Computed values

compound & space group & case & functional & remark & result & lab value \\
\hline
ZnSiN₂ & No. 46 & - & DFT (LDA) & doubtful & density of states within about 0.2 eV of the Fermi level 0.060 states/eV per atom & - \\
RbCoPBr & No. 9 & - & DFT-PBE & doubtful: it includes the strain energy of another functional's geometry & formation energy -0.52 eV/atom & - \\
B1 VC & - & - & DFT-r2SCAN & - & volume 8.9 Å³/atom & volume = 9.14 Å³/atom (diffraction) \\
BaSrTi₂O₆ & No. 123 & at 1.5 GPa & HSEsol & - & calculated smallest direct gap 3.218 eV & BaSrTi2O6 (alloy, Pm-3m): smallest direct gap = 3.96 eV (film, optical transmittance) \\
CsCl-type MgLa & - & - & DFT-r2SCAN & - & volume 31.3 Å³/atom & volume = 31.05 Å³/atom (diffraction) \\
NbAl₂ & No. 225 & - & AM05 & - & density of states within about 0.2 eV of the Fermi level 1.081 states/eV per atom; mean Fermi velocity 3.839 10⁵ m/s & - \\
Cu2ScGaO4 & P-3m1 & - & PBE0 & - & calculated band gap 3.09 eV & - \\
ZrTaC2 & P4/mmm & - & DFT-PBEsol & - & volume 11.7 Å³/atom & - \\
SnHfSiO6 & P2 & +3% uniaxial strain along [010] & DFT (LDA) & doubtful & hole mass (harmonic mean over directions) 2.748 m_e & - \\
Au₂CuSn & No. 187 & - & PET-OMat-S (machine-learned potential) & doubtful: it relaxed to a cell whose proportions differ from the given one's by over 8%; without LO-TO splitting & highest zone-center phonon 143 cm-1 & - \\
CsPbI₃ & No. 221 & on the lattice of CsPbBr3 & DFT-r2SCAN & - & shear modulus (Hill average) 13.29 GPa; Young's modulus (Hill average) 35.83 GPa; elastic constant C11 92.67 GPa; elastic constant C12 12.46 GPa; elastic constant C44 4.92 GPa & - \\
MgTe & No. 225 & - & PW91 & doubtful: the gap is so narrow that the bands may be inverted & hole mass (harmonic mean over directions) 0.450 m_e & - \\
FeNiB₂ & No. 119 & - & DFT-PBE & - & formation energy -0.31 eV/atom & - \\
K₂PbO₃ & No. 63 & - & DFT-PBEsol & without LO-TO splitting & highest zone-center phonon 620 cm-1 & - \\
V₂Nb₃Ta₂C₇ & No. 160 & - & DFT-r2SCAN & - & density of states within about 0.4 eV of the Fermi level 0.408 states/eV per atom & - \\
CdSnGe₂O₇ & No. 5 & +2% uniaxial strain along [100] & DFT (LDA) & - & electron effective mass 0.23 m_e & - \\
ZrSiS & No. 129 & at 6 GPa & DFT-PBEsol & - & lowest optical phonon at the zone centre (negative if imaginary) 138.1 cm⁻¹ & - \\
Ga₂PSb & No. 115 & on the lattice of Ga2AsSb & DFT-PBEsol & - & bulk modulus 48 GPa & - \\
NaAgIn₂S₄ & No. 12 & at 1 GPa & DFT-PBEsol & - & calculated smallest direct gap 1.014 eV & - \\
K₃RbSeTe₄ & No. 46 & - & PBE0 & doubtful: it includes the strain energy of another functional's geometry & energy relative to the R3m order -0.970 meV/atom & - \\
PdPb₂ & No. 140 & -1% biaxial strain in the (001) plane & DFT-PBEsol & - & volume 22.6 Å³/atom & unstrained PdPb2 (I4/mcm): volume = 22.95 Å³/atom (diffraction) \\
CdCrTe₂ & No. 8 & - & DFT-PBEsol & not the ground state & density of states within about 0.4 eV of the Fermi level 0.557 states/eV per atom; largest spin moment on one atom 3.496 μB & - \\
ZrMo₂O₈ & - & nanosheet & DFT-PBEsol & - & ionization potential 8.83 eV & - \\
Hf₄Ni₇Ge₆ & No. 229 & - & DFT-PBEsol & - & volume 14.1 Å³/atom & - \\